{"formula": "Li3VTe4", "sg": "P-43m", "xc": "HISS", "V/N [Å³/atom]": 36.5}
{"formula": "BaMgSn2Te4", "sg": "P2/m", "xc": "r2SCAN+SOC", "V/N [Å³/atom]": 34.2}
{"formula": "monoclinic AlIn₃N₃Sb", "sg": "No. 8", "xc": "r²SCAN", "V/N [Å³/atom]": 17.7}
{"formula": "CaBeZnTe3", "sg": "P3m1", "xc": "HSE06", "V/N [Å³/atom]": 30.8}
{"formula": "zinc-blende InSb", "experiment": "volume 34.12 Å³/atom (diffraction)", "xc": "LDA", "V/N [Å³/atom]": 33.7}
{"formula": "cubic Cd₄O₃S", "sg": "No. 215", "xc": "PET-OMat-S (machine-learned potential)", "V/N [Å³/atom]": 19.0}
{"formula": "4H-S₂Sn", "xc": "rev-vdW-DF2", "V/N [Å³/atom]": 23.1}
{"formula": "orthorhombic AsCaH", "sg": "No. 62", "xc": "r²SCAN", "V/N [Å³/atom]": 19.1}